First-principles data

Formula  Space group  Functional  Result  expt.
monoclinic NaFeCr$_{2}$O$_{8}$  C2/m  r2SCAN  net spin moment 0.00 μ_B/atom  -
monoclinic LiN$_{3}$  C2/m  HSE06  calculated E$_{g}$^dir 5.51 eV  -
cubic Cs$_{2}$NaMoBr$_{6}$  Fm-3m  r2SCAN+rVV10  volume 32.4 Å3/atom  -
orthorhombic Na$_{2}$NiInF$_{7}$  Imma  r2SCAN  ΔE$_{f}$ -2.74 eV/atom  -
rhombohedral AlRh(BO$_{3}$)$_{2}$  R-3  r2SCAN+rVV10  ΔE$_{f}$ -2.40 eV/atom  -
cubic Si(CN$_{2}$)$_{2}$  Pn-3m  r2SCAN  net spin moment 0.00 μ_B/atom  -
orthorhombic CaFe$_{2}$AsN  Cmcm  PBEsol  density 6.18 g/cm³; electronic density of states at the Fermi level N(E$_{F}$) 0.60 per eV per atom  -
Na2CuSb  Cmcm  r2SCAN  volume 24.4 Å3/atom  -
orthorhombic LaMnN$_{2}$  Pmmn  r2SCAN  net spin moment 0.00 μ_B/atom  -
cubic Mg$_{2}$HfO$_{4}$  Fd-3m  r2SCAN+U  ΔE$_{f}$ -3.33 eV/atom  -
rhombohedral BaMgSe$_{2}$  R-3m  r2SCAN+rVV10, for its lowest face  γ$_{s}$ 0.39 J/m2; surface IP 4.54 eV  -
spinel ZnAl$_{2}$Se$_{4}$  -  HSE06 with spin-orbit coupling  calculated bandgap energy 2.41 eV  ZnAl2Se4 (I-4): band gap 3.52 eV (13 K, optical energy gap)
trigonal CaCu$_{2}$S$_{2}$  P-3m1  HSE06  calculated bandgap energy 2.48 eV  -
NaMg2PBr2  R-3m  r2SCAN+rVV10  density 2.89 g/cm³; energy above the convex hull of competing phases 37 meV per atom; E$_{coh}$ 3.21 eV/atom  -
ZrTiAl4  F-43m  r2SCAN  ΔE$_{f}$ -0.49 eV/atom  -
hexagonal KPt$_{2}$P  P6$_{3}$/mmc  r2SCAN  calculated bandgap energy 0.00 eV  -